DFT results

Formula; Symmetry; Case; Functional; Remark; Result; experiment
InTiF4; P-43m; -; DFT (LDA); -; largest single-site spin moment (m_max) 0.962 μ_B; -
La2NiSiO6; P-1; -; HSEsol; -; largest single-site spin moment (m_max) 1.718 μ_B; -
MnZnSe2; C2/m; (001)-plane biaxial strain: +1%; DFT (LDA); -; largest single-site spin moment (m_max) 4.451 μ_B; -
Ag2CrO2F; C2/m; -; DFT (r2SCAN); -; largest single-site spin moment (m_max) 2.920 μ_B; -
AgMnF3; Pm-3m; -; DFT (PBEsol); not the ground state; largest single-site spin moment (m_max) 4.332 μ_B; -
Ba3TiV2O9; P-3m1; -; PBE+U; -; largest single-site spin moment (m_max) 2.230 μ_B; -
Eu2FeF6; Cmce; -; PBE+U; -; largest single-site spin moment (m_max) 6.740 μ_B; -
orthorhombic CrVO4; Cmcm; -; DFT (r2SCAN); -; largest single-site spin moment (m_max) 2.819 μ_B; ordered moment = 2.1 μB (powder, for Cr, 4.2 K, low-resolution neutron diffraction)
PbFe2SnO6; R3; -1.6% uniaxial strain along [0001]; DFT (PBEsol); -; "largest single-site spin moment (m_max) 3.662 μ_B; strain energy 1.515 meV atom⁻¹; applied uniaxial stress (σ > 0 for tension) -2.296 GPa"; -
H2FeO2; -; 2D slab, isotropic in-plane strain of -1%; DFT (LDA); -; largest single-site spin moment (m_max) 3.570 μ_B; -
EuCo2Si2; I4/mmm; (001) in-plane biaxial strain of -3%, no out-of-plane cell relaxation; LDA (VWN); -; largest single-site spin moment (m_max) 6.507 μ_B; -
SrGd2AlP3; Cmce; -; PBE+U; -; largest single-site spin moment (m_max) 6.970 μ_B; -
Mn2NiVO6; P21/m; -; PBE+U; -; largest single-site spin moment (m_max) 4.520 μ_B; -
GeCrTe3; -; 2D slab, isotropic in-plane strain of +3.2%; hybrid DFT (HSE06); -; largest single-site spin moment (m_max) 3.424 μ_B; -
KCoF3; P4/mmm; -; LDA+U; -; largest single-site spin moment (m_max) 2.686 μ_B; ordered moment = 3.33 μB (powder, for Co, neutron diffraction)
ScCuCr2S4; P4/mmm; -; DFT (PBEsol); -; largest single-site spin moment (m_max) 0.765 μ_B; -